First-principles data

Experiment gives CO2 (Pa-3) a volume of 14.82 Å³/atom (150 K, diffraction). According to r2SCAN+rVV10, CO2 (space group Pa-3) has a volume of 13 Å³/atom.
According to DFT-r2SCAN, ZrZn2Sn (space group #123) has a volume of 18 Å³/atom.
According to DFT-r2SCAN, Zr32BN40 (space group #8) (without spin polarization) has a volume of 13 Å³/atom.
At the DFT-r2SCAN level, Hg11Cd12CrO24 (space group Cm) shows a volume of 16 Å³/atom.
According to r2SCAN+rVV10, TaNi2Se3 (space group #11) has a volume of 19 Å³/atom.
In the lab, BaAl2Te4 (P4/nbm) shows a volume of 34.77 Å³/atom (diffraction). According to r2SCAN+rVV10, BaAl2Te4 (space group P4/nbm) has a volume of 35 Å³/atom.
At the r2SCAN+rVV10 level, GeAs4S8 (space group F-43m) shows a volume of 22 Å³/atom.
At the DFT-r2SCAN level, HfMn2Al5 (space group I4/mmm) shows a volume of 15 Å³/atom.
According to r2SCAN+rVV10, LaNi2In2 (space group #139) has a volume of 20 Å³/atom.
According to DFT-r2SCAN, Ba8CoNb7O28 (space group #8) has a volume of 20 Å³/atom.
As measured, HfRu (Pm-3m) has a volume of 16.90 Å³/atom (diffraction). At the DFT-r2SCAN level, B2 HfRu (space group Pm-3m) shows a volume of 17 Å³/atom.
According to r2SCAN+rVV10, LaZnGa (space group #186) has a volume of 23 Å³/atom.